First-principles data

GGA-PBEsol gives TaCrN$_2$ in Cm (remark: not the ground state) a volume per atom of 11 A^3/atom.
PET-OMAD-S (machine-learned potential) predicts that Mg4TiSiO8 in P3m1 has a volume per atom of 11 A^3/atom.
Experimentally, unstrained NbC (Fm-3m) has a volume of 11.16 Å³/atom (diffraction). r²SCAN predicts that rock-salt NbC in Fm-3m (-2.4% biaxial strain in the (001) plane) has a volume per atom of 11 A^3/atom.
DFT-LDA predicts that Ba2AgAuBi2 in P-6m2 (-3% uniaxial strain along [0001]) has a volume per atom of 30 A^3/atom.